Simulation summary

Task: estimate the HSE06 result for tetragonal Ba<sub>12</sub>SrO<sub>20</sub> in I4/mmm.
Answer: calculated direct band gap 3.20 eV and calculated E<sub>g</sub>^SOC 2.77 eV

Q: What does r2SCAN give for Ti5MnC6 in C2/m?
A: The ΔH<sub>f</sub> is -0.77 eV atom⁻¹.

Q: What does optB86b-vdW give for β-Bi<sub>2</sub>Rh?
A: The cell volume per atom is 25.5 Å^3/atom.
In experiments on Bi2Rh (P21/c), the volume is 24.14 Å³/atom (diffraction).

Task: estimate the r2SCAN result for trigonal Ta<sub>3</sub>C<sub>2</sub> (tantalum carbide) in P-3m1.
Answer: crystallographic density D<sub>x</sub> 14.70 g/cc, cohesive energy E<sub>c</sub> 8.43 eV atom⁻¹ and density of states at the Fermi level 0.475 per eV per atom

Q: What does r²SCAN+rVV10 give for tetragonal NaNbSb (sodium niobium antimonide) in P4/nmm?
A: The ΔH<sub>f</sub> is -0.34 eV atom⁻¹.

Q: What does r2SCAN give for the (103) surface of tetragonal Fe<sub>2</sub>Co intermetallic in I4/mmm?
A: The surface energy σ is 2.68 J/m^2.

Q: What does r²SCAN+rVV10 give for monoclinic ZnNb<sub>7</sub>S<sub>16</sub> (zinc niobium sulfide) in P2/c (remark: the magnetic order is undecided)?
A: The maximum atomic magnetic moment μ<sub>max</sub> is 0.44 Bohr magnetons, the saturation magnetization is 0.00 T and the min(E<sub>non</sub>-FM) − E<sub>FM</sub> is -3.8 meV per magnetic atom.

Q: What does r²SCAN+rVV10 give for orthorhombic Ca<sub>2</sub>Li<sub>2</sub>SbAs in Pmc2<sub>1</sub>?
A: The ΔH<sub>f</sub> is -1.16 eV atom⁻¹.

Task: estimate the r²SCAN+rVV10 result for monoclinic In<sub>2</sub>AlN<sub>3</sub> (indium aluminum nitride) in Cc.
Answer: crystallographic density D<sub>x</sub> 6.11 g/cc, energy relative to competing phases 39 meV atom⁻¹ and cohesive energy E<sub>c</sub> 4.53 eV atom⁻¹

Q: What does r2SCAN give for the (001) surface of tetragonal InAlF<sub>4</sub> (indium aluminum fluoride) in I4/mcm?
A: The surface energy σ is 0.10 J/m^2.

Q: What does HSE06 give for ZrSi2O6 in P-31m?
A: The calculated direct band gap is 5.67 eV and the calculated E<sub>g</sub>^SOC is 5.52 eV.

Task: estimate the r2SCAN result for a (001)-oriented tetragonal Hg surface in P4/mmm (slab: large).
Answer: E<sub>ads</sub>(O) from r2SCAN 2.38 eV

Q: What does r2SCAN give for hexagonal LiAu<sub>5</sub> intermetallic in P6/mmm?
A: The cell volume per atom is 20.1 Å^3/atom.

Q: What does r²SCAN+rVV10 give for orthorhombic Hf<sub>3</sub>Sn<sub>2</sub>S<sub>8</sub> (hafnium tin sulfide) in Pbam?
A: The cell volume per atom is 24.6 Å^3/atom.

Task: estimate the r2SCAN result for a (10-12)-oriented hexagonal AcO<sub>4</sub>N surface in P-62c.
Answer: semilocal IP 5.38 eV and semilocal EA 3.78 eV

Q: What does r2SCAN give for a (110)-oriented tetragonal Nb<sub>3</sub>TiSiS<sub>4</sub> surface in I4/mcm?
A: The surface energy σ is 0.00 J/m^2.

Task: estimate the r2SCAN result for the (0001) surface of rhombohedral Ni<sub>5</sub>Pt<sub>6</sub> intermetallic in R-3m.
Answer: vacuum work function 5.19 eV

Q: What does the study of doping limits (r²SCAN, against HSE06's band edges) give for trigonal BaSb<sub>2</sub>O<sub>6</sub> in P-31m?
A: The n-type doping limit below the CBM is -0.79 eV.

Q: What does r²SCAN+U give for orthorhombic Ba<sub>2</sub>MnO<sub>3</sub> (barium manganese oxide) in Pnma?
A: The crystallographic density D<sub>x</sub> is 5.90 g/cc and the energy relative to competing phases is 33 meV atom⁻¹.

Q: What does HSE06+D3 give for chalcopyrite InLiSe<sub>2</sub>?
A: The calculated direct band gap is 2.72 eV, the calculated E<sub>g</sub>^SOC is 2.59 eV, the crystallographic density D<sub>x</sub> is 4.70 g/cc and the energy relative to competing phases is -46 meV atom⁻¹.
Measurements on InLiSe2 (Pna21) find a band gap of 2.86 eV. Measurements on InLiSe2 (orthorhombic, Pna21) find a band gap of 2.86 eV (direct) and a density of 4.47 g/cm³.

Task: estimate the PBEsol result for hexagonal Ni<sub>3</sub>GeTe<sub>2</sub> in P6<sub>3</sub>/mmc.
Answer: G-modulus 24 GPa and modulus of elasticity 63 GPa

Task: estimate the r2SCAN result for hexagonal CaPd<sub>3</sub> intermetallic in P6<sub>3</sub>/mmc.
Answer: magnetic moment 0.00 μB/atom

Task: estimate the r2SCAN result for a (100)-oriented monoclinic TiSi<sub>17</sub>N<sub>24</sub> surface in Pm.
Answer: surface energy σ 2.48 J/m^2

Q: What does PBE0 give for monoclinic SrSi<sub>4</sub>O<sub>9</sub> in P2<sub>1</sub>?
A: The calculated energy gap is 7.32 eV.